crystal	space group	case	theory	remark	result	observed
TiCu2Ga	F-43m	-	WC	-	formation energy -0.2 eV/atom	-
Pt5Ag4	I4/mmm	-	HSE06	-	formation energy 0.0 eV/atom	-
chalcopyrite zinc silicon diarsenide	-	under 0.5 GPa	r2SCAN	-	lowest optical phonon at the zone centre (negative if imaginary) 80.73 cm⁻¹; mean electronic relative permittivity 10.95; long-wavelength refractive index (mean over directions) 3.308	ZnSiAs2 (I-42d) at ambient pressure: electronic permittivity 10.475 (along c); ZnSiAs2 (chalcopyrite, I-42d) at ambient pressure: refractive index 3.19 (at 10600 nm)
HfZrMoGa	P4mm	-	SevenNet-0 (machine-learned potential)	-	formation energy -0.3 eV/atom	-
Mg2Pd2Ga	Immm	-	HISS	-	density of states within about 0.2 eV of the Fermi level 0.306 states/eV per atom; shear modulus (Hill average) 30.38 GPa; Young's modulus (Hill average) 81.78 GPa; Poisson's ratio (Hill average) 0.346; longitudinal speed of sound in a polycrystal 4.521 km/s; transverse speed of sound in a polycrystal 2.194 km/s	-
Mg2RuCd	Imm2	on the lattice of Mg2RuIn	PBEsol+SOC	-	density of states within about 0.2 eV of the Fermi level 0.575 states/eV per atom; mean Fermi velocity 4.204 10⁵ m/s	-
CdTiTa	P4/nmm	-	PBEsol	-	volume 18 Å³/atom	-
Cu2SiS3	Cmc2_1	-	HISS	-	calculated band gap 2.8 eV	Cu2SiS3 (Cc): band gap 2.56 eV (powder)
Pb3ZnS2Se2	R3m	using the Pb3CdS2Se2 cell parameters	LDA	-	lowest optical phonon at the zone centre (negative if imaginary) -47.63 cm⁻¹	-
SrCdOTe	Cmc2_1	-	HSE06	-	highest zone-centre vibration of the computed cell 447.4 cm⁻¹	-
CaGeTeSe	P2/m	-	PBEsol	doubtful	mean electronic relative permittivity 12.39; long-wavelength refractive index (mean over directions) 3.520	-
SrCuGe2Si	I4mm	-	HSEsol	-	density of states within about 0.2 eV of the Fermi level 0.173 states/eV per atom	-
tantalum(V) oxide (Ta2O5)	Pbam	-	BEEF-vdW	-	calculated band gap 3.1 eV	Ta2O5 (Amm2): band gap 4.0 eV (powder, diffuse reflectance)
CdSnGe2P4	I-4	using the CdZnGe2P4 cell parameters	TPSS	-	density of states within about 0.2 eV of the Fermi level 0.543 states/eV per atom	-
LaBiO2Br2	P4mm	-	HSE06	-	calculated band gap 3.2 eV	-
SrAuGaN	P4/nmm	-	PET-MAD-S 1.6 (machine-learned potential)	-	lowest optical phonon at the zone centre (negative if imaginary) 36.24 cm⁻¹	-
ordered Ge0.625Si0.375	R3m	uniaxial strain ε = -1.2% along [11-20]	Tersoff (force field)	without LO-TO splitting	highest zone-center phonon frequency 445 cm-1	-
Ca2ThS4	Cmmm	uniaxial strain ε = -4.5% along [001]	MS-PBEl	-	energy relative to the unstrained cell 16.83 meV/atom; uniaxial stress, positive in tension -4.128 GPa	-
MgAg2SnSe4	I-42m	-	TPSS	doubtful: the gap is so narrow that the bands may be inverted	mean electron effective mass 0.06 m_e	-
HgHfCl6	R-3	-	PET-OMat-S (machine-learned potential)	-	formation energy -1.5 eV/atom	-
B7N4As3	I-4m2	-	PET-OMat-S (machine-learned potential)	-	formation energy -0.1 eV/atom	-
RbCu4P3	R-3m	-	r2SCAN	-	formation energy -0.2 eV/atom	-
Sc2O2Se	P-3m1	-	LC-ωPBE	without LO-TO splitting	highest zone-center phonon frequency 537 cm-1	-
ordered Ta0.5Nb1.5Au	Amm2	-	PET-OMAD-S (machine-learned potential)	-	shear modulus (Hill average) 48.31 GPa; Young's modulus (Hill average) 133.0 GPa; Poisson's ratio (Hill average) 0.377; longitudinal speed of sound in a polycrystal 4.213 km/s; transverse speed of sound in a polycrystal 1.874 km/s; elastic Debye temperature 244.0 K	-